C1 N2 Nb1 Ti2 (Amm2, orthorhombic) | r2SCAN+rVV10 | density of states within about 0.4 eV of the Fermi energy 0.367 states/eV per atom
2H-CuAlO2 (P63/mmc) | PBEsol | elastic stiffness constant C33 580.1 GPa | elastic stiffness constant C44 38.06 GPa | Poisson's ratio (Voigt–Reuss–Hill average) 0.304 | speed of sound (longitudinal, polycrystalline) 7.544 km/s | v_t (polycrystal) 4.006 km/s | Θ_D (elastic) 620.2 K
GeS₂ (germanium disulphide) (I4̄2d, tetragonal), +3% [110] uniaxial strain | PET-OMat-S (machine-learned potential) | average volume per atom 26.0 Å³ per atom [experimental value: unstrained GeS2 (I-42d): volume = 22.88 Å³/atom (diffraction)]
ordered SnSe₀.₅Te₁.₅ (P6̄m2, hexagonal) | LDA | average volume per atom 28.5 Å³ per atom